First-principles data

rutile manganous fluoride (P4_2/mnm, #136)
functional: r2SCAN+D4
remark: the highest of several in any direction; with HSE06's ε∞
LO(Γ) frequency: 511 cm^-1

BiTeCl (P63mc)
functional: HSEsol
theoretical E_g: 1.81 eV
measured: band gap 0.7 eV (polar hexagonal layered, optical spectroscopy)

inverse spinel diiron nickel tetraoxide (Imma, #74)
functional: DFT-PBE
atomic volume: 10.3 Å^3/atom

PbTaSe2 (P-6m2)
functional: r2SCAN0
a: 3.443 angstrom
c-axis lattice parameter: 9.371 angstrom
measured: a = 3.44, c = 9.35 Å (diffraction)